In2AlP2Sb (Imm2)
functional: PET-OMat-S (machine-learned potential)
bulk elastic modulus: 54 GPa

ordered Sn0.4Si0.6C (Cm), neutral v_Sn (site 1 of 2), 30-atom supercell, referenced to the pure elements
functional: SevenNet-0 (machine-learned potential)
formation enthalpy: 5.29 eV

CdZnSnO4 (Pmma), Bi_Sn, 1-in-4 replacement
functional: GGA-PBE
lattice parameter along the a axis: 6.301 angstrom
cell parameter along the b axis: 3.345 angstrom
cell parameter along the c axis: 9.112 angstrom
⟨dNN⟩ (dopant site, 6-fold coordination): 2.270 angstrom
change in cell volume per atom: 2.145 %

ordered Cs0.5Na0.5HO (Pm)
functional: r²SCAN+D3(BJ)
volume: 17.9 A^3/atom

AlSnN2Br(100) surface (I-4m2), 3.7 Å slab
functional: DFT-LDA
WF: 5.28 eV

Al3AsP2 (P3m1), neutral Al_P (site 1 of 2), 24 atoms/cell
functional: DFT-LDA
calculated energy gap between occupied and unoccupied states: 0.000 eV

FeCoNi2(110) surface (Pmmm), 6.0 Å slab
functional: PW91
DOS within ~0.2 eV of EF: 0.947 states/eV per atom
spin polarization ratio near the Fermi energy: -72.70 %
highest spin moment of any atom: 2.933 μ_B

NiSi2 (Fm-3m), Co substituting for Ni, 25% Co
functional: GGA-PBE
remark: doubtful
DOS within ~0.4 eV of EF: 0.188 states/eV per atom

indium(III) antimonide(110) surface, 13.7 Å slab
functional: HSE
conduction band minimum below the vacuum level: 3.62 eV
lab value: electron affinity = 4.59 eV (single crystal, (110) face, photoelectric threshold minus gap)

zinc blende tin monocarbide
functional: SevenNet-l3i5 (machine-learned potential)
volume: 16.5 A^3/atom

Sn2GeSi (R3m)
functional: DFT-LDA
remark: doubtful: it includes the strain energy of another functional's geometry
formation energy: 0.11 eV atom⁻¹

zinc silicon nitride(11-20) surface (P3m1), 9.2 Å slab
functional: RPBE
calculated band gap: 1.12 eV

SrAlSi (P-6m2), Ga_Si, 1-in-8 replacement
functional: r²SCAN
DOS within ~0.4 eV of EF: 0.352 states/eV per atom

NiCuAl(11-20) surface (P3m1), 6.7 Å slab
functional: r²SCAN
WF: 4.43 eV

SnSb2Te4, sheet
functional: HSE06@PBE
ionisation energy: 5.02 eV

PdNiGe2(110) surface (Pmm2), 7.3 Å slab
functional: DFT-LDA
remark: doubtful
DOS within ~0.2 eV of EF: 0.478 states/eV per atom

B20 cobalt monosilicide, Al_Si, with 25% aluminum
functional: GGA-PBEsol
lattice parameter along the a axis: 4.437 angstrom
⟨dNN⟩ (dopant site, 13-fold coordination): 2.553 angstrom
change in cell volume per atom: 2.652 %

Al2AsPO8 (I-4)
functional: HSE06@PBE
calculated band gap: 6.41 eV

RuPtNi4Si6 (I-42m)
functional: PET-OMat-S (machine-learned potential)
maximum zone-centre phonon frequency ω_max of the modelled cell: 421.7 cm⁻¹

HfSiC2 (R3m), neutral v_Hf, 28 atoms/cell
functional: GGA-PBE
total magnetic moment per cell: 2 μ_B
highest spin moment of any atom: 0.235 μ_B

ordered In0.5Ga0.5Te(11-20) surface (R-3m), 6.4 Å slab
functional: GGA-PBE
WF: 4.38 eV

Ni4Bi3AsP4 (P1)
functional: GGA-PBEsol
formation energy: -0.18 eV atom⁻¹

caesium superoxide (I4/mmm), neutral O_i, (001)-oriented, in-plane biaxial strain of -2%, supercell size 24 atoms
functional: r²SCAN+SOC
DOS within ~0.4 eV of EF: 1.169 states/eV per atom

orthorhombic nickel monogermanide(100) surface (Pnma), 10.6 Å slab
functional: DFT-LDA
DOS within ~0.2 eV of EF: 0.424 states/eV per atom

SnSi3C4 (R3m), B substituting for C (site 1 of 2), under -0.5% of biaxial strain in the (111) plane (on the ordered crystal's own axes), 1 in 16
functional: GGA-PBE
calculated maximum gap around the Fermi energy: 1.272 eV
calculated energy gap between occupied and unoccupied states: 0.000 eV

InGaPSb (Pmm2), Hf substituting for In, 25% Hf
functional: GGA-PBE
lattice parameter along the a axis: 4.252 angstrom
cell parameter along the b axis: 4.311 angstrom
cell parameter along the c axis: 6.125 angstrom
⟨dNN⟩ (dopant site, 4-fold coordination): 2.675 angstrom
change in cell volume per atom: -0.143 %

Pb2SeTe (R-3m)
functional: HSE
calculated lowest direct bandgap: 0.895 eV
lab value: PbSe0.5Te0.5 (alloy, Fm-3m): band gap = 0.3 eV (300 K, optical gap)

InGaS3 (R3c), (11-20) surface, 12.9 Å film
functional: PW91
ionisation energy: 6.20 eV

ordered Hf0.125Zr0.875Si (C2)
functional: GGA-PBE
formation energy: -0.93 eV atom⁻¹

Mg2Sn2As3 (R3m)
functional: PET-OMAD-S (machine-learned potential)
remark: without LO-TO splitting
ω_max(Γ): 207 cm⁻¹

In2NP(11-20) surface (P3m1), 7.8 Å slab
functional: r²SCAN+D3(BJ)
ionisation energy: 5.45 eV

silicon dioxide (C2/c)
functional: GGA-PBEsol
lattice parameter along the a axis: 8.919 angstrom
cell parameter along the b axis: 4.973 angstrom
cell parameter along the c axis: 8.890 angstrom
angle between the a and c axes of the conventional cell: 112.0 °